Calculated properties

1. monoclinic Mo2MnMgO8 (space group P2, monoclinic): GGA-PBEsol mean atomic volume 10.8 Å^3/atom
2. gamma-Si3N4 (space group Fd-3m), -1.6% uniaxial strain along [110]: HSE mean atomic volume 8.1 Å^3/atom; vs measured: unstrained Si3N4 (P63/m): volume 10.40 Å³/atom (295 K, diffraction)
3. rhombohedral ZnPb3Se4 (space group R-3m, rhombohedral): HSE calculated minimum direct band gap 0.662 eV
4. orthorhombic SnGe11 (space group C222, orthorhombic): r²SCAN DOS near EF (about ±0.4 eV) 0.027 states/eV per atom
5. rock-salt LaN (space group Fm-3m): GGA-PBEsol mean atomic volume 18.1 Å^3/atom; vs measured: volume 18.62 Å³/atom (diffraction)
6. monoclinic Nb2PdS6 (space group C2/m, monoclinic), at p = 2 GPa: N12 DOS near EF (about ±0.2 eV) 0.164 states/eV per atom
7. orthorhombic AgPd2La2 (space group Cmmm, orthorhombic), (001) plane strained biaxially by -3%: GGA-PBEsol DOS near EF (about ±0.2 eV) 0.683 states/eV per atom, E(ε) − E(0) 16.90 meV atom⁻¹, average in-plane stress (tensile positive) -3.882 GPa
8. NbO2 (space group I41/amd), +1.5% biaxial strain in the (001) plane: r²SCAN DOS near EF (about ±0.2 eV) 0.269 states/eV per atom, E(ε) − E(0) 10.94 meV atom⁻¹, average in-plane stress (tensile positive) 9.793 GPa
9. orthorhombic Al4NP2Sb (space group Amm2, orthorhombic), Pm ordering, 62% unlike pairs: HSE calculated VBM–CBM gap 0.00 eV
10. rhombohedral Sc3C (space group R-3c, rhombohedral): mBEEF (remark: doubtful: the average over energy may be far from the value at the Fermi level itself, and can even change the other way) DOS near EF (about ±0.2 eV) 1.286 states/eV per atom
11. 2H β-gallium monoselenide, uniaxially strained by -1% along [11-20]: r2SCAN+D3(BJ) E(ε) − E(0) 0.810 meV atom⁻¹, tension-positive uniaxial stress -0.993 GPa
12. Hf8Ni (space group I4/mmm): AM05 (remark: doubtful: it includes the strain energy of another functional's geometry) formation energy per atom 0.07 eV atom⁻¹
13. cubic Pb3Ca (space group Pm-3m, cubic), (001) plane strained biaxially by -1%: GGA-PBEsol mean atomic volume 28.6 Å^3/atom; vs measured: unstrained Pb3Ca (Pm-3m): volume 29.25 Å³/atom (diffraction)
14. orthorhombic SnPb2S3 (space group Immm, orthorhombic), initial space group: Immm: SevenNet-0 (machine-learned potential) VRH shear modulus G 21.04 GPa, VRH Young's modulus 55.31 GPa, Poisson's ratio from the Hill-averaged bulk and shear moduli 0.315, longitudinal acoustic velocity (polycrystalline average) 3.432 km s⁻¹, polycrystalline transverse sound velocity 1.785 km s⁻¹, Debye temperature ΘD from the average sound velocity 199.8 K
15. tetragonal NiPt2CoW2 (space group P4mm, tetragonal), in the unit cell of Fe2CoPt2Ni: HSE calculated VBM–CBM gap 0.00 eV
16. orthorhombic GaAlHf6N2 (space group Amm2, orthorhombic): GGA-PBEsol DOS near EF (about ±0.2 eV) 0.470 states/eV per atom
17. In4GaAsSb4 (space group Imm2), +1.6% biaxial strain in the (001) plane: SOGGA mean atomic volume 32.1 Å^3/atom
18. Ti5Ru6 (space group Immm): WC DOS near EF (about ±0.4 eV) 0.716 states/eV per atom
19. Nb3WAl2C2 (space group P3m1): r²SCAN mass per unit volume 7.907 g/cm^3, avg. NN distance rNN 2.325 Å, cell parameter a 3.083 Å, c-axis lattice parameter 13.79 Å, ⟨dNN⟩ (W site, 3-fold coordination) 2.118 Å
20. tetragonal GaRu2Sc3 (space group P4/mmm, tetragonal), (001) plane strained biaxially by -2%: MACE-MPA-0 (machine-learned potential) mean atomic volume 16.9 Å^3/atom
21. orthorhombic Ir6Hf3TiY2 (space group Immm, orthorhombic): MACE-MPA-0 (machine-learned potential) (remark: without LO-TO splitting) ω_max(Γ) 242 cm^-1
22. Ga3B3P2Sb4 (space group Cm): PET-OMAD-S (machine-learned potential) VRH shear modulus G 52.33 GPa, VRH Young's modulus 129.3 GPa, Poisson's ratio from the Hill-averaged bulk and shear moduli 0.235, empirical-model Hv 7.902 GPa, longitudinal acoustic velocity (polycrystalline average) 5.220 km s⁻¹, polycrystalline transverse sound velocity 3.071 km s⁻¹
23. PdFe5B2 (space group Immm): GGA-PBEsol DOS near EF (about ±0.2 eV) 0.786 states/eV per atom, spin polarization ratio near the Fermi energy -42.57 %, VRH shear modulus G 82.68 GPa, VRH Young's modulus 220.1 GPa, highest spin magnetic moment among all atomic sites 2.306 Bohr magnetons, Poisson's ratio from the Hill-averaged bulk and shear moduli 0.331
24. monoclinic HfAlLaO5 (space group C2/c, monoclinic): HSE calculated VBM–CBM gap 5.09 eV